Simulation summary

Within HSE12s, CuP2U (space group I4/mmm) is found to have a density of states within about 0.2 eV of the Fermi level of 0.231 states/eV per atom, a spin polarisation near the Fermi level of 35.51 % and a largest spin moment on one atom of 1.828 μB. GaMg3Sn4 (space group Pmmm) was studied in BEEF-vdW, where its density of states within about 0.2 eV of the Fermi level equals 0.466 states/eV per atom. Mg2Ni3Si Laves phase was studied in rev-vdW-DF2, where its density of states within about 0.2 eV of the Fermi level equals 0.387 states/eV per atom. Within AM05, Se3Ta2 (space group P2_1/m) (under biaxial strain of -1.5% in the (100) plane) is found to have a density of states within about 0.2 eV of the Fermi level of 0.389 states/eV per atom. Within WC, Cu3Au-type GeMn3 (under biaxial strain of +0.8% in the (111) plane) is found to have a density of states within about 0.2 eV of the Fermi level of 1.154 states/eV per atom, a mean Fermi velocity of 1.373 10⁵ m/s, a spin polarisation near the Fermi level of -57.83 % and a largest spin moment on one atom of 2.364 μB. Measurements on unstrained GeMn3 (Pm-3m) find an ordered moment of 0.87 μB (powder, for Mn, saturation magnetisation per Mn). Within r²SCAN, D022 NbAl3 (space group I4/mmm) is found to have a density of states within about 0.2 eV of the Fermi level of 0.139 states/eV per atom. GaNTi2 (space group P6_3/mmc) (+1.6% [1-100] uniaxial strain, lateral dimensions fixed) was studied in r2SCAN+SOC, where its density of states within about 0.2 eV of the Fermi level equals 0.416 states/eV per atom. Within rev-vdW-DF2, Al2Mo2TaW3 (space group C2) is found to have a density of states within about 0.2 eV of the Fermi level of 0.311 states/eV per atom. Within r²SCAN, IrRuZnGa (space group F-43m) (+1% biaxial strain in the (110) plane) is found to have a density of states within about 0.2 eV of the Fermi level of 0.894 states/eV per atom, a mean Fermi velocity of 4.541 10⁵ m/s, an energy relative to the unstrained cell of 3.141 meV/atom and a mean in-plane stress, positive in tension of 3.758 GPa. Within LDA, CoIr2Zr (space group P4/mmm) (remark: doubtful: the average over energy may be far from the value at the Fermi level itself, and can even change the other way) is found to have a density of states within about 0.2 eV of the Fermi level of 0.980 states/eV per atom. Within TASK, Al3InRh4 (space group P4/mmm) is found to have a density of states within about 0.2 eV of the Fermi level of 0.306 states/eV per atom. CrHf5 (space group Cmmm) was studied in LAK, where its density of states within about 0.2 eV of the Fermi level equals 1.030 states/eV per atom. Ag2CuS2Se2Si (space group C2) was studied in PBEsol+D3(BJ), where its density of states within about 0.2 eV of the Fermi level equals 0.658 states/eV per atom. Within v2-sregTM, Nb2WMo4 (space group Fmm2) (+3.6% uniaxial strain along [010]) is found to have a density of states within about 0.2 eV of the Fermi level of 0.561 states/eV per atom. Within HISS, infinite-layer CuO2Sr ([001] axis strained uniaxially by -1.5%) is found to have a density of states within about 0.2 eV of the Fermi level of 0.135 states/eV per atom, an energy relative to the unstrained cell of 1.640 meV/atom and a uniaxial stress, positive in tension of -2.756 GPa. Within WC, PtRu7 (space group Fmm2) is found to have a density of states within about 0.2 eV of the Fermi level of 0.880 states/eV per atom.